Simulation summary

| Crystal | Symmetry | System | Method | Remark | Result | measured |
|---|---|---|---|---|---|---|
| trigonal Ba3HfMn2O9 | P-3m1 | +3% shear strain between [0001] and [11-20] | TASK | - | largest spin moment on one atom 3.081 μB | - |
| orthorhombic Cu2CdSiSe2Te2 | Fmm2 | -0.75% biaxial strain in the (100) plane | HSE06 hybrid DFT | - | calculated band gap 1.2 eV | - |
| LaYTa2O8 | P2 | - | HSEsol | - | calculated smallest direct gap 5.709 eV; median energy of the optical transitions 10.29 eV | - |
| orthorhombic MgAsP | C222 | +1.5% shear strain between [001] and [010] | HSE06 hybrid DFT | - | calculated smallest direct gap 1.756 eV; median energy of the optical transitions 4.959 eV; energy relative to the unstrained cell 0.493 meV/atom; shear stress 0.457 GPa | - |
| tetragonal PbGeP2 | I-42d | - | MS-B86bl | - | volume 24 Å³/atom | - |
| Rh2Ni3 | I4/mmm | - | GGA-PBEsol | - | lattice constant a 2.601 Å; density 10.83 g/cm³; mean distance to the nearest neighbour 2.505 Å | - |
| tetragonal VCr2Mn3 | P4/mmm | +2.25% shear strain between [001] and [110] | SOGGA | - | density of states within about 0.2 eV of the Fermi level 1.351 states/eV per atom | - |
| tetragonal Cu2HgSiS4 | I-42m | at 2 GPa | HSE06 hybrid DFT | - | volume 19 Å³/atom | - |
| FeNi7B4 | Cmm2 | +1.5% shear strain between [001] and [010] | GGA-PBEsol | - | density of states within about 0.4 eV of the Fermi level 0.704 states/eV per atom; spin polarisation near the Fermi level -10.87 %; largest spin moment on one atom 1.628 μB; energy relative to the unstrained cell 0.643 meV/atom; shear stress 1.610 GPa | - |
| rhombohedral CaRhF6 | R-3 | - | HSE06 hybrid DFT | - | largest spin moment on one atom 0.799 μB | - |
| monoclinic cesium uranyl chloride (Cs2UO2Cl4) | C2/m | - | r2SCAN+D4 | without LO-TO splitting | top optical phonon 910 cm-1 | highest zone-centre phonon = 922 cm⁻¹ (infrared spectroscopy) |
| CoPtNi2Si4 | I4mm | +2.4% biaxial strain in the (001) plane, other dimensions held | r2SCAN meta-GGA | - | mean distance to the nearest neighbour 2.321 Å; shortest distance from Ni to its first shell of neighbours 2.313 Å; longest distance from Ni to its first shell of neighbours 2.314 Å | - |
| monoclinic tin dioxide (SnO2) | C2/m | - | GGA-PBEsol | - | shear modulus (Hill average) 51.79 GPa; Young's modulus (Hill average) 136.5 GPa; Poisson's ratio (Hill average) 0.318; longitudinal speed of sound in a polycrystal 5.470 km/s; transverse speed of sound in a polycrystal 2.826 km/s | SnO2 (P42/mnm): shear modulus = 101 GPa (single crystal, Voigt-Reuss-Hill average of ultrasonic elastic constants), Young's modulus = 263 GPa (298 K), Poisson's ratio = 0.29 (298 K), longitudinal speed of sound = 6.91 km/s (polycrystal, ultrasonic); SnO2 (cassiterite, P42/mnm): transverse speed of sound = 3.4 km/s |
| cubic LiTiPtGa | F-43m | - | GGA-PBEsol | - | median energy of the optical transitions 2.426 eV; Poisson's ratio (Hill average) 0.279; longitudinal speed of sound in a polycrystal 5.162 km/s; transverse speed of sound in a polycrystal 2.858 km/s; elastic Debye temperature 394.0 K | - |
| cubic niobium nitride (NbN) | Fm-3m | at 1.5 GPa | PBEsol+DMFT | - | largest lasting moment of a d shell in the paramagnet 0.027 μB; largest instantaneous moment of a d shell 1.591 μB; mass enhancement of the quasiparticles 1.106 | - |
| trigonal MgPb5Se2Te4 | P3m1 | - | HSE06 hybrid DFT | - | volume 39 Å³/atom | - |